Simulation summary

Compound	Space group	Case	Functional	Remark	Result	measured
Ba2Si3O8	P2_1/c	(100) facet, film thickness 12.4 Å	vdW-DF2	-	electron affinity 2.24 eV	-
Pb5Sn3Te8	Cmmm	neutral tin monovacancy (site 2 of 2), 32-atom supercell, referenced to the pure elements	PET-OMAD-S (machine-learned potential)	-	defect formation energy 1.21 eV	-
Zr4NiGe	I422	Sb substituting for Ge, 1 in 4	DFT (r2SCAN)	-	substitution energy 0.33 eV	-
BiSeI	P2_1/m	2D form, 1 monolayer	r2SCAN+D3(BJ)	-	mean electron mass 0.26 m_e	-
Rb2CuCl2Br2	P2_1/c	copper-site silver, site fraction 1/4	hybrid DFT (HSE06)	-	calculated widest gap near the Fermi level 2.881 eV	undoped Rb2CuCl2Br2 (Cmce): optical gap = 1.88 eV (powder, called the band gap by the source)
CoNiZn2	Fm-3m	-	DFT (PBEsol)	-	volume 11.4 Å³/atom	-
InGaAl2Sb4	Amm2	neutral antimony monovacancy (site 2 of 6), 32-atom supercell	DFT (r2SCAN)	doubtful	net spin moment of the cell 0.333 μB; largest spin moment on one atom 0.046 μB	-
AgAlSe2	P3m1	Ge substituting for Al, 11.1% Ge	hybrid DFT (HSE06)	-	calculated widest gap near the Fermi level 0.869 eV; calculated gap between filled and empty levels 0.000 eV	undoped AgAlSe2 (I-42d): band gap = 2.55 eV
Ge8SSe6Te	Pm	-	r2SCAN+rVV10	-	calculated widest gap near the Fermi level 0.952 eV; calculated gap between filled and empty levels 0.952 eV	-
SrIrCuZn	R3m	neutral strontium monovacancy, 32-atom supercell	hybrid DFT (HSE06)	-	density of states within about 0.4 eV of the Fermi level 0.326 states/eV per atom	-
ordered Cd0.5Hg0.5S	R3m	(11-20) facet, film thickness 4.1 Å	HSE06@PBE	-	calculated band gap 2.48 eV	-
CaFeNiAs2	I-4m2	(100) facet, film thickness 6.0 Å	DFT (r2SCAN)	not the ground state	net moment 0.58 μB/atom	-